Computed values

Q: What does DFT-LDA give for Ti4Al2CN (P-3m1)?
A: The density of states within about 0.2 eV of the Fermi energy is 0.436 states/eV per atom.

Q: What does r2SCAN meta-GGA give for ZnSnSSe (P4/mmm, #123)?
A: The density of states within about 0.2 eV of the Fermi energy is 0.205 states/eV per atom and the average electron speed at the Fermi level is 8.710 10⁵ m/s.

Task: estimate the WC result for ordered NiSi$_{0.25}$Ge$_{0.75}$ (Pm, #6).
Answer: density of states within about 0.2 eV of the Fermi energy 0.284 states/eV per atom

Q: What does PBE+D3(BJ) give for TiTaS$_{2}$Se$_{2}$ (C2/m, #12) (biaxially strained by +1.5% in the (100) plane)?
A: The density of states within about 0.2 eV of the Fermi energy is 0.438 states/eV per atom, the energy relative to the unstrained structure is 4.547 meV per atom and the average in-plane stress (tensile positive) is 2.520 GPa.

Task: estimate the DFT (PBE) result for Pd$_{3}$IrSi$_{4}$ (Pm, #6) (+1.5% uniaxial strain parallel to [001]).
Answer: density of states within about 0.2 eV of the Fermi energy 0.244 states/eV per atom, energy relative to the unstrained structure 1.554 meV per atom and tension-positive uniaxial stress 2.215 GPa

Q: What does r2SCAN meta-GGA give for NiAs-type SnPt (P6$_{3}$/mmc, #194) (-0.5% uniaxial strain parallel to [0001])?
A: The density of states within about 0.2 eV of the Fermi energy is 0.349 states/eV per atom, the average electron speed at the Fermi level is 10.55 10⁵ m/s, the energy relative to the unstrained structure is 0.476 meV per atom and the tension-positive uniaxial stress is -1.323 GPa.

Q: What does DFT (PBE) give for TaVSe$_{4}$ (P$\bar{6}$m2, #187) (biaxially strained by -1% in the (0001) plane)?
A: The density of states within about 0.2 eV of the Fermi energy is 0.540 states/eV per atom, the DOS spin polarization near E$_{F}$ is -9.69 % and the maximum spin magnetic moment on a single atom is 1.248 μB.

Q: What does DFT (PBEsol) give for NbVCN (P4/mmm, #123) (biaxially strained by +1.2% in the (001) plane)?
A: The density of states within about 0.2 eV of the Fermi energy is 0.590 states/eV per atom, the average electron speed at the Fermi level is 5.115 10⁵ m/s, the energy relative to the unstrained structure is 6.711 meV per atom and the average in-plane stress (tensile positive) is 9.000 GPa.

Task: estimate the DFT (PBEsol) result for Ga$_{4}$N$_{3}$Sb (P3m1, #156) (2 GPa).
Answer: density of states within about 0.2 eV of the Fermi energy 0.160 states/eV per atom

Q: What does LDA (VWN) give for tantalum(IV) carbide (P6$_{3}$mc, #186)?
A: The density of states within about 0.2 eV of the Fermi energy is 0.359 states/eV per atom.

Task: estimate the DFT (PBEsol) result for ferrous telluride (P6$_{3}$/mmc, #194).
Answer: density of states within about 0.2 eV of the Fermi energy 0.852 states/eV per atom, average electron speed at the Fermi level 3.353 10⁵ m/s, DOS spin polarization near E$_{F}$ -6.92 % and maximum spin magnetic moment on a single atom 1.488 μB
Experiment gives FeTe (P4/nmm) an ordered moment of 2.3 μB (for Fe, approximate).

Q: What does AM05 give for MnP-type NiSi (Pnma)?
A: The density of states within about 0.2 eV of the Fermi energy is 0.258 states/eV per atom.

Task: estimate the DFT-LDA result for NbPF (Cmmm, #65).
Answer: density of states within about 0.2 eV of the Fermi energy 0.459 states/eV per atom

Task: estimate the PBE+D3(BJ) result for ordered Zr$_{0.5}$Ti$_{0.5}$Se$_{2}$ (P2/m, #10) (biaxially strained by +0.75% in the (100) plane).
Answer: density of states within about 0.2 eV of the Fermi energy 0.206 states/eV per atom, energy relative to the unstrained structure 0.867 meV per atom and average in-plane stress (tensile positive) 0.939 GPa

Task: estimate the SCAN result for SnRuSr$_{2}$O$_{6}$ (C2/m, #12).
Answer: density of states within about 0.2 eV of the Fermi energy 0.411 states/eV per atom, DOS spin polarization near E$_{F}$ -100 % and maximum spin magnetic moment on a single atom 1.431 μB

Q: What does DFT-LDA give for sodium zinc antimonide (P4/nmm, #129)?
A: The density of states within about 0.2 eV of the Fermi energy is 0.104 states/eV per atom.

Task: estimate the DFT (PBE) result for a sheet of NiTe.
Answer: density of states within about 0.2 eV of the Fermi energy 1.121 states/eV per atom

Q: What does DFT (PBEsol) give for rammelsbergite (nickel diarsenide) (+2.4% uniaxial strain parallel to [010])?
A: The density of states within about 0.2 eV of the Fermi energy is 0.417 states/eV per atom, the energy relative to the unstrained structure is 6.297 meV per atom and the tension-positive uniaxial stress is 5.135 GPa.

Task: estimate the DFT-LDA result for HfWZr$_{2}$Si$_{4}$ (Pm, #6).
Answer: density of states within about 0.2 eV of the Fermi energy 0.501 states/eV per atom

Q: What does MS2 give for ReMoSe$_{4}$ (P$\bar{6}$m2, #187) (1.5 GPa)?
A: The density of states within about 0.2 eV of the Fermi energy is 0.553 states/eV per atom.

Task: estimate the DFT (PBEsol) result for C1b PtMnSb.
Answer: density of states within about 0.2 eV of the Fermi energy 0.310 states/eV per atom, average electron speed at the Fermi level 6.933 10⁵ m/s, DOS spin polarization near E$_{F}$ 67.12 % and maximum spin magnetic moment on a single atom 3.768 μB
Experimentally, it has an ordered moment of 4.02 μB (for Mn, XMCD sum rules).

Task: estimate the r2SCAN+rVV10 result for Mo$_{4}$O$_{5}$ (I4/m, #87) (remark: doubtful: the cell's symmetry or starting geometry may have kept it from a lower structure).
Answer: density of states within about 0.2 eV of the Fermi energy 0.611 states/eV per atom

Task: estimate the DFT (PBE) result for LiCs$_{2}$AsI$_{6}$ (P4/mmm, #123).
Answer: density of states within about 0.2 eV of the Fermi energy 0.365 states/eV per atom

Q: What does DFT (PBEsol) give for Ru$_{3}$Ta (Pm$\bar{3}$m, #221) (lattice fixed to that of TaCo$_{3}$)?
A: The density of states within about 0.2 eV of the Fermi energy is 0.831 states/eV per atom and the average electron speed at the Fermi level is 6.274 10⁵ m/s.